DFT results

formula  space group  case  functional  remark  result  experiment
HfZrSiGeTe8  -  sheet, +1% uniaxial strain along a shortest lattice vector  optB88-vdW  -  VBM depth below vacuum 4.37 eV  -
γ-gallium(II) selenide  R3m, #160  -  PBE+D3(BJ)  -  a-axis length 3.773 Å; unit-cell edge length c 23.76 Å; density 5.057 g/cm³; mean nearest-neighbour distance 2.460 Å  a = 3.75, c = 24 Å (3-layer polytype); GaSe (hexagonal): density 5.03 g/cm³ (300 K)
Ga2TeSe  -  2D form  r2SCAN  -  mean 2D Young's modulus 68.00 N/m  -
BiSbTe  P3m1  +4.5% uniaxial strain along [1-100]  PBEsol  -  calculated bandgap 0.00 eV  -
RuCo2Ni2Si10  R-3m, #166  -  SevenNet-0 (machine-learned potential)  -  elastic modulus C44 21.76 GPa  -
Co2RhNiP2  P-62m  -  PBE  doubtful  density of electronic states g(E) within roughly 0.4 eV on either side of the Fermi level 0.797 states/eV per atom; spin polarization near E_F -44.02 %  -
FeSi-type cobalt monogermanide  -  at 4 GPa  PET-MAD-S 1.6 (machine-learned potential)  -  lowest ω_opt(Γ) (< 0 if imaginary) 145.3 cm^-1  -
In6P5As  C222  -  r²SCAN+D3(BJ)  -  orientationally averaged effective hole mass (harmonic average) 0.144 m₀  -
CaF2 (calcium difluoride)  Fm-3m, #225  -  rev-vdW-DF2  -  orientationally averaged effective hole mass (harmonic average) 1.980 m₀  -
VWC  Pmn2_1, #31  +1.6% uniaxial strain along [100], other dimensions held  r2SCAN  -  calculated bandgap 0.00 eV  -
ScBiFe2O6  R3, #146  -  PET-OMat-S (machine-learned potential)  -  elastic modulus C44 45.35 GPa; isotropic Poisson ratio (VRH) 0.315; longitudinal wave velocity of the polycrystalline aggregate 5.825 km/s; aggregate shear-wave velocity V_S 3.029 km/s; Debye temperature from elastic constants 439.6 K  -
HfCl3 (hafnium(III) chloride)  C2/m, #12  -  rev-vdW-DF2  -  density 4.995 g/cm³; mean nearest-neighbour distance 2.480 Å; a-axis length 5.890 Å; lattice parameter b 10.62 Å; unit-cell edge length c 6.056 Å; β (conventional cell) 90.92 degrees  -
Sc2SeTe2  -  2D form  PBE  without LO-TO splitting  highest optical phonon frequency at Γ 253 cm^-1  -
rutile-type zirconium oxide  -  +1.2% biaxial strain in the (001) plane  HSE06  -  calculated minimum direct band gap 5.248 eV  unstrained ZrO2 (monoclinic, P21/c): smallest direct gap 5.3 eV (electron energy loss spectroscopy)
Ti5Al2C3 MAX phase  -  -2% biaxial strain in the (0001) plane  PBE  -  strain component in the direction normal to (0001) 0.929 %  -
Cs2Ca2Cl3Br3  Pmm2, #25  -  PET-MAD-S 1.6+D3(BJ) (machine-learned potential)  -  volume per atom 33.7 A^3/atom  -
Pb3Ti2SnO9  Pm, #6  -  HSE06  -  calculated minimum direct band gap 3.482 eV  -
WO3 (tungstic oxide)  P1, #1  -  BLYP  -  orientationally averaged effective hole mass (harmonic average) 2.482 m₀  -
PtNiSi2  Pmn2_1, #31  -1.5% uniaxial strain along [010]  PET-OMAD-S (machine-learned potential)  -  volume per atom 13.4 A^3/atom  -
SrAu5  P6/mmm, #191  -1.5% uniaxial strain along [0001]  LDA  -  density of electronic states g(E) within roughly 0.2 eV on either side of the Fermi level 0.350 states/eV per atom; uniaxial stress σ (positive in tension) -2.249 GPa  -
Ti3Co3Ge2Si  P-6, #174  -1% biaxial strain in the (0001) plane  PBEsol  -  volume per atom 12.9 A^3/atom  -
LaPb2TaO6  R3, #146  -  HSEsol  -  calculated bandgap 3.33 eV  -
löllingite-type ruthenium diarsenide  -  -  PBE  -  Debye temperature from elastic constants 461.9 K  -
VSnSe4  P-3m1, #164  no spin  rSCAN  doubtful: it includes the strain energy of another functional's geometry  relative energy vs. FM start 354.3 meV per V atom  -